PBEsol gives Ruddlesden-Popper barium orthostannate in I4/mmm, no. 139 (-0.8% (001) biaxial strain) an atomic volume of 16.0 Å^3/atom. As measured, unstrained Ba2SnO4 (I4/mmm) has a volume of 16.17 Å³/atom (diffraction). r2SCAN gives Ga2In2PSb3 in P3m1, no. 156 an atomic volume of 29.8 Å^3/atom. PBEsol gives NiRhLaCa in Amm2, no. 38 an atomic volume of 21.8 Å^3/atom. PBEsol gives Hf2ZrMoSi2 in Fmm2 an atomic volume of 17.2 Å^3/atom. PBEsol predicts that Cd4ZnS4Te in I-4, no. 82 has an atomic volume of 25.0 Å^3/atom. HSE06 gives ordered MgSe0.5Te0.5 in R3m, no. 160 an atomic volume of 29.8 Å^3/atom. r2SCAN predicts that In2Cu2Te3S in C2, no. 5 has an atomic volume of 27.8 Å^3/atom. MS-PBEl gives RhTi3 in Pm-3n, no. 223 an atomic volume of 15.7 Å^3/atom. r2SCAN predicts that La3Ga2 in I4/mmm (-3% biaxial strain in the (001) plane) has an atomic volume of 28.3 Å^3/atom. HSE06 gives MgSr2Zn in Fm-3m an atomic volume of 34.0 Å^3/atom. optB86b-vdW predicts that SnPtBaSi2 in I4mm, no. 107 has an atomic volume of 22.2 Å^3/atom. HSE06 predicts that CdSrBaCl6 in Imm2, no. 44 has an atomic volume of 28.4 Å^3/atom.